First-principles data

orthorhombic PtW5 [No. 65] by r²SCAN -> frequency of the lowest Γ-point optical mode (negative values denote imaginary frequencies) 38.09 cm^-1
rhombohedral Br2CY2 [No. 166] by LDA -> frequency of the lowest Γ-point optical mode (negative values denote imaginary frequencies) 82.41 cm^-1
rhombohedral AgBrCaSe [No. 166] by DD-PBE0 -> computed smallest valence-to-conduction band gap at the same k-point 3.045 eV
trigonal CdHg2Se6Zn3 [No. 156] by Stillinger-Weber (force field) -> elastic modulus C44 20.53 GPa, polycrystalline Poisson's ratio ν (Hill average) 0.314, longitudinal sound velocity vl (polycrystalline) 3.796 km s⁻¹, polycrystalline shear wave velocity 1.978 km s⁻¹, ΘD (elastic) 224.7 K
chalcopyrite MgN2Si, at 10 GPa by evGW0@PBEsol -> computed smallest valence-to-conduction band gap at the same k-point 5.153 eV [measured: MgN2Si (Pna21): smallest direct gap 6.35 eV (film, optical transmittance)]
Na2YBiTe4 [P2/m], -2% biaxial strain in the (100) plane by r²SCAN -> computed band gap Eg 1.8 eV
cristobalite-type BAsO4 [I-4], -2.4% biaxial strain in the (110) plane by LDA -> total energy per atom referenced to zero strain 4.873 meV/atom, mean biaxial stress (tension positive) -3.070 GPa
orthorhombic Fr2S3 [No. 36] by GGA-PBEsol -> mean atomic volume 35 Å3/atom
trigonal Ga4In2PSb5 [No. 156], (11-20) biaxial strain, ε = -2.4% by MACE-MPA-0 (machine-learned potential) -> mean atomic volume 29 Å3/atom
CoPtSi4 [P4/mmm], at 3 GPa by r²SCAN -> phonon-limited basal-plane resistivity at room temperature 12.61 μΩ cm, c-axis electron-phonon resistivity at room temperature 17.85 μΩ cm, total EPC strength λ 0.350, mean free path of electrons at room temperature 12.71 nm
PdMnO2 [R-3m], on the lattice of PdCoO2 by GGA-PBEsol (remark: doubtful; without LO-TO splitting) -> highest-frequency Γ mode without LO–TO splitting 718 cm^-1
tetragonal Pd2Ta3 [No. 139], with the lattice vectors of V3Pd2 by HSE06 -> DOS within ~0.2 eV of EF 0.462 states/eV per atom
tetragonal Cd3Se4Sn [No. 121] by GGA-PBEsol (remark: without LO-TO splitting) -> highest-frequency Γ mode without LO–TO splitting 176 cm^-1
Ta3NbC2N2 [Pmm2] by GGA-PBEsol -> enthalpy of formation -0.8 eV atom⁻¹
stannite Cu2GeSe4Zn, -3.6% [100] uniaxial strain by PBEsol0 -> computed smallest valence-to-conduction band gap at the same k-point 1.522 eV, total energy per atom referenced to zero strain 4.480 meV/atom, applied uniaxial stress (σ > 0 for tension) -1.781 GPa [measured: unstrained Cu2GeSe4Zn (I-4): band gap 1.38 eV (powder, diffuse reflectance)]
tetragonal LiNaS [No. 131] by LDA -> me* 0.31 m_0
orthorhombic P3PdSi2 [No. 44], with the lattice vectors of NiSi2P3 by optPBE-vdW -> DOS within ~0.2 eV of EF 0.131 states/eV per atom
Ti6AlSiC4 [P-6m2] by HSE12s -> DOS within ~0.4 eV of EF 0.247 states/eV per atom
trigonal Ag2SrTe2 [No. 164] by WC -> frequency of the lowest Γ-point optical mode (negative values denote imaginary frequencies) 27.85 cm^-1
In3AlAs4 [P3m1], +0.75% biaxial strain in the (0001) plane by GGA-PBEsol -> total energy per atom referenced to zero strain 1.166 meV/atom, mean biaxial stress (tension positive) 0.914 GPa
trigonal Al2C2Ca [No. 164], (0001) biaxial strain, ε = -2.4% by HSE06 -> computed smallest valence-to-conduction band gap at the same k-point 2.816 eV
cubic Ba4O12PbZr3 [No. 229], -1.6% [111] uniaxial strain by r²SCAN -> total energy per atom referenced to zero strain 2.632 meV/atom, applied uniaxial stress (σ > 0 for tension) -3.514 GPa
trigonal CGe3Sn2 [No. 156], (10-10) biaxial strain, ε = -1.2% by LAK -> computed band gap Eg 0.0 eV
tetragonal Li4SSe [No. 123] by B1WC -> computed smallest valence-to-conduction band gap at the same k-point 3.971 eV
tetragonal OsSc2Zn3 [No. 123] by GGA-PBEsol -> computed band gap Eg 0.0 eV
trigonal AsB3InSb3 [No. 156] by GGA-PBEsol -> DOS within ~0.2 eV of EF 0.260 states/eV per atom, elastic modulus C11 137.6 GPa, elastic modulus C12 54.75 GPa, elastic modulus C13 11.92 GPa, elastic modulus C33 65.78 GPa, elastic modulus C44 -4.35 GPa
tetragonal CdGa2Se4 [No. 111] by GGA-PBEsol (remark: without LO-TO splitting) -> highest-frequency Γ mode without LO–TO splitting 264 cm^-1 [measured: CdGa2Se4 (I-4): highest zone-centre phonon 257 cm⁻¹ (single crystal, room-temperature Raman)]
Ca2Co3Ag [R-3m] by GGA-PBEsol -> bulk modulus K 92 GPa
AgCuC2 [C2/m] by r²SCAN -> polycrystalline Poisson's ratio ν (Hill average) 0.388, longitudinal sound velocity vl (polycrystalline) 5.249 km s⁻¹, polycrystalline shear wave velocity 2.248 km s⁻¹, ΘD (elastic) 334.3 K
orthorhombic CrPd2Pt8W [No. 69] by HSE06 -> DOS within ~0.4 eV of EF 0.650 states/eV per atom, spin polarization ratio near the Fermi energy 28.41 %, maximum local spin moment 3.323 Bohr magnetons, enthalpy of mixing ΔH_mix from the Pmmm end members WPt4Pd and CrPt4Pd 7.466 meV/atom
tetragonal CaIr2Ti2 [No. 139], at 5 GPa by r²SCAN -> frequency of the lowest Γ-point optical mode (negative values denote imaginary frequencies) 112.9 cm^-1
rhombohedral Ag2AuNi [No. 160] by MACE-MPA-0 (machine-learned potential) -> bulk modulus K 104 GPa